First-principles data

formula & symmetry & system & theory & result & measured \\
\hline
BiTe4I & P3m1 & temperature: 600, bands: hse06, carriers: holes, doping: 19 & AMSET without the carriers' screening of phonons (r²SCAN's bands fitted to HSE06's, with spin-orbit coupling) & AMSET thermopower at 600 K for 10¹⁹ cm⁻³ hole doping 285 uV/K; maximum p-type power factor at 600 K from AMSET 6.4 μW/(cm K²); p-type PF_max (AMSET, best axis, 600 K) 9.4 μW/(cm K²); ratio of the maximum p-type power factor along the best axis to the worst-axis power factor at the same carrier concentration (AMSET, 600 K) 14.3; dimensionless figure of merit at 600 K, optimized over hole concentration, for an assumed phonon thermal conductivity 0.32 & - \\
Zr$_3$Nb$_4$In & P4/mmm, tetragonal & - & r²SCAN+rVV10 & E$_{form}$ -0.09 eV per atom & - \\
Zr$_3$Nb$_2$ & R$\bar{3}$m, rhombohedral & - & r²SCAN, from the optical spectrum & conduction-electron plasma energy 4.33 eV & - \\
Na$_2$CuSb & Cmcm, orthorhombic & - & r²SCAN+rVV10 & mean atomic volume 23.9 A^3/atom & - \\
Li$_{12}$MgZn$_{12}$In$_4$Ge$_{16}$ & I$\bar{4}$3m, cubic & - & GGA-PBEsol & crystal density 5.03 g/cm^3; formation energy ΔE$_{cp}$ relative to the most competing phases 112 meV/atom; density of states at the Fermi energy 0.38 per eV per atom & - \\
W4Re3CN2 & P-6m2 & - & Meep, on r²SCAN & wire-grid polarisation extinction ratio for 365 nm light 62.6 dB & - \\
GeSbTe & P3m1, trigonal & temperature: 300, bands: hse06, carriers: electrons, doping: 19 & AMSET without the carriers' screening of phonons (r²SCAN's bands fitted to HSE06's, with spin-orbit coupling) & μ$_e$ (AMSET, 300 K) 1035 cm²/Vs; second-best-axis μ$_n$ at 300 K computed with AMSET 826 cm²/Vs; relative contribution of polar optical phonons to electron scattering in the pure crystal at 300 K 69 %; polar optical phonon scattering rate of electrons in the pure crystal at 300 K 7.7 per ps; electron drift mobility μ computed using AMSET at a carrier density of 10¹⁹ cm⁻³ and 300 K 872 cm²/Vs; σ (AMSET, n$_e$ = 10¹⁹ cm⁻³, T = 300 K) 1423 S/cm & - \\
ZrGeO4 & I41/a & temperature: 300 & Boltzmann equation in PET-MAD, on a structure that the potential relaxed and DFT didn't & direction-averaged lattice thermal conductivity at 300 K from the phonon BTE with a machine-learning interatomic potential 12.89 W m-1 K-1; lattice thermal conductivity along the most conductive direction at 300 K from the Boltzmann transport equation with a machine-learned potential 14.97 W m-1 K-1; smallest eigenvalue of κ$_{lat}$ (ML potential, phonon BTE, T = 300 K) 8.71 W m-1 K-1; MLIP-based Boltzmann-transport lattice thermal conductivity anisotropy (highest/lowest direction) at 300 K 1.72; isotropic average of κ$_l$ at 300 K in the absence of isotopic disorder (MLFF-based Boltzmann transport calculation) 13.19 W m-1 K-1; MLIP-predicted mean relative line width of the phonon modes at 300 K from the Peierls-Boltzmann equation 1.10 % & - \\
Ba12CoHf10NbO36 & R3m & (10-17) surface, no spin & r²SCAN+rVV10 & surface energy per unit area 1.45 J/m^2 & - \\
PrFeO$_4$ & P2$_1$/c, monoclinic & - & r²SCANh & E$_{form}$ -2.21 eV per atom & - \\
Cu$_3$In & Pmmn, orthorhombic & - & r²SCAN+rVV10 & ω$_p$ (E ∥ a) 8.72 eV; ħω_p,b 7.71 eV; intraband plasma frequency for c-axis polarisation 8.16 eV; largest principal plasma frequency 8.72 eV & - \\
SrSe$_3$ & P$\bar{4}$, tetragonal & - & r²SCAN+rVV10 & E$_{form}$ -1.14 eV per atom & - \\
Ca$_2$In$_{13}$Sb & P4/mmm, tetragonal & - & r²SCAN+rVV10 & mean atomic volume 25.8 A^3/atom & - \\
barium hexafluoroplumbate & R$\bar{3}$, rhombohedral & - & DD-r²SCANH with spin-orbit coupling & energy by which the lowest direct gap exceeds the band gap with the DD-r2SCANH functional 0.27 eV & - \\
Co$_5$Pt(010) & Cmmm, orthorhombic & - & r²SCAN & surface energy per unit area 2.19 J/m^2 & - \\
Rb$_4$O(110) & I4/mmm, tetragonal & - & r²SCAN+rVV10 & WF 2.03 eV & - \\
Rb$_2$TiAl$_2$P$_4$ & P4$_2$/mcm, tetragonal & - & r²SCAN+rVV10 & modulus of rigidity 25 GPa; Young's modulus E 62 GPa & - \\
CdBi4 & P21/c & - & r²SCAN, intrinsic part, bands filled at 300 K & r2SCAN SHC 213 ħ/e S/cm; σ$_{SH}$ (r2SCAN, spin ∥ spin current) 144 ħ/e S/cm & - \\
Ni3BeZn2 & P4/mmm & - & r²SCAN & mean atomic volume 10.6 A^3/atom & - \\
LaYNb$_2$O$_2$N$_4$ & Pmc2$_1$, orthorhombic & - & HSE & E$_{form}$ -1.96 eV per atom & - \\
Fe$_4$RuSi$_5$ & Pmma, orthorhombic & - & GGA-PBEsol & crystal density 7.23 g/cm^3; formation energy ΔE$_{cp}$ relative to the most competing phases 34 meV/atom; density of states at the Fermi energy 0.21 per eV per atom & - \\
Al$_2$SeO$_6$ & P321, trigonal & temperature: 300 & r²SCAN & maximum directional lattice thermal conductivity at 300 K from the Boltzmann transport equation with r2SCAN 19.52 W m-1 K-1; average LTC at 300 K excluding isotope scattering, from r2SCAN Boltzmann transport calculations 18.74 W m-1 K-1; four-phonon (4ph) share of scattering among the phonons responsible for heat transport at 300 K from the Peierls–Boltzmann equation in r2SCAN 1.5 %; phonon mean-free-path at a normalised accumulated thermal conductivity of 0.5 at 300 K (Peierls–Boltzmann equation, r²SCAN) 68.8 nm; BTE-calculated LTC along the a axis at 300 K using r2SCAN 17.76 W m-1 K-1; BTE-calculated b-direction phonon thermal conductivity κ$_{ph}$ at 300 K in r2SCAN 17.76 W m-1 K-1 & - \\
LaAl$_4$Ac$_3$O$_{12}$ & R$\bar{3}$m, rhombohedral & temperature: 300, grain: 20 & Boltzmann equation in PET-MAD, on a structure that the potential relaxed and DFT didn't & τ$_{4ph}$⁻¹/τ$_{tot}$⁻¹ for heat-carrying phonons at T = 300 K (machine-learned potential, Boltzmann equation) 5.0 %; Λ$_{50}$ at 300 K (phonon BTE, MLIP) 40.2 nm; κ$_L$ along a at 300 K (MLIP, BTE) 11.15 W m-1 K-1; κ$_L$ along b at 300 K (BTE, MLIP) 11.15 W m-1 K-1; lattice thermal conductivity along the c axis at 300 K (BTE, MLIP) 9.82 W m-1 K-1; orientationally averaged lattice thermal conductivity κ$_{lat}$ with grain-boundary scattering (d = 20 nm, T = 300 K, ML potential, BTE) 5.24 W m-1 K-1 & - \\
Bi3Po4 & R-3m & start: r²SCAN & G₀W₀@r²SCAN & hot-electron lifetime at 2 eV (G0W0) 5.7 fs; G0W0 electron inelastic mean free path at 2 eV 4.8 nm; inelastic lifetime τ of 2 eV holes in the G0W0 approximation 11.7 fs; inelastic scattering length of holes at 2 eV in the G0W0 approximation 10.9 nm; G0W0 electron inelastic mean free path at 5 eV 2.9 nm & - \\
ilmenite-type magnesium metagermanate & R$\bar{3}$, rhombohedral & - & HSE & calculated direct band gap 6.15 eV; crystal density 4.97 g/cm^3; formation energy ΔE$_{cp}$ relative to the most competing phases 14 meV/atom & density = 4.97 g/cm³ (ilmenite); MgGeO3 (Pbca): optical gap = 5.68 eV (polycrystal, 295 K, diffuse reflectance) \\
Zr2OS3 & P21/m & - & HSE & HSE06 Fermi surface complexity factor for electrons 6.3; HSE06 electron effective mass along the lightest direction 0.33 mₑ; effective mass m* of electrons along the axis of largest mass from the HSE06 hybrid functional 19.39 mₑ; HSE06 minimum direct CB1–CB2 splitting near the CBM 0.00 eV; assured electron Fermi-surface complexity factor N$_v$*K* at the HSE06 level 4.5; assured conduction-band density of states effective mass at the HSE06 level 2.36 mₑ & - \\
ScTa$_2$N$_3$ & P6$_3$/mmc, hexagonal & - & r²SCAN & magnetic moment 0.00 Bohr magnetons per atom & - \\
KAuS & Ccc2, orthorhombic & - & HSEsol & calculated band gap 3.10 eV & - \\
Sc$_{11}$TiO$_{16}$ & I4/mmm, tetragonal & - & r²SCAN & crystal density 4.17 g/cm^3; formation energy ΔE$_{cp}$ relative to the most competing phases 247 meV/atom; cohesive energy of the solid 6.80 eV per atom; density of states at the Fermi energy 0.12 per eV per atom & - \\
Li$_2$ScZrSb$_8$O$_{15}$N & C2, monoclinic & - & r²SCAN+rVV10 & modulus of rigidity 17 GPa; Young's modulus E 45 GPa & - \\
B2 PdCu & Pm-3m & (210) surface & r²SCAN & WF 4.82 eV & - \\
Rb2Sn2O3 & P42/nnm & - & r²SCAN & magnetic moment 0.00 Bohr magnetons per atom & - \\